DFT results

Task: estimate the optB86b-vdW result for cubic tin monoxide (SnO) in P213.
Answer: volume 18.0 Å3/atom
As measured, SnO (P4/nmm) has a volume of 18.13 Å³/atom (296 K, diffraction).

Task: estimate the DFT-r2SCAN result for cubic Ru4LaSb12 in Im-3.
Answer: volume 23.9 Å3/atom

Q: What does r2SCAN+rVV10 give for orthorhombic Cs2GeI4 in Fmm2?
A: The volume is 46.2 Å3/atom.

Task: estimate the rev-vdW-DF2 result for rhombohedral PdBi4Se6 in R-3m.
Answer: volume 26.9 Å3/atom

Q: What does r2SCAN+U give for tetragonal VLi5OF5 in P4/mmm?
A: The volume is 8.7 Å3/atom.

Task: estimate the r2SCAN+U result for rhombohedral AlFeO3 in R3c.
Answer: volume 9.3 Å3/atom
Measurements on AlFeO3 (Pna21) find a volume of 9.85 Å³/atom (298 K, diffraction).

Q: What does DFT-r2SCAN give for orthorhombic PtRu2Ta3 in Pmma?
A: The volume is 16.0 Å3/atom.

Task: estimate the DFT-r2SCAN result for hexagonal Sc2YSbTe2 in P63/mmc.
Answer: volume 26.9 Å3/atom

Q: What does DFT-r2SCAN give for hexagonal AlTi2B2 in P-6m2?
A: The volume is 12.0 Å3/atom.

Task: estimate the r2SCAN+rVV10 result for LuMgCd in P-6m2.
Answer: volume 23.4 Å3/atom

Task: estimate the r2SCAN+rVV10 result for K2Zr3O7 in P21/m.
Answer: volume 15.8 Å3/atom

Q: What does r2SCAN+rVV10 give for BaCa2I6 in P-31m?
A: The volume is 44.9 Å3/atom.